Simulation summary

Crystal	Symmetry	experiment	Method	Bulk modulus [GPa]
C	Fd-3m	bulk modulus = 442 GPa (diamond, ultrasonic measurement)	AM05	452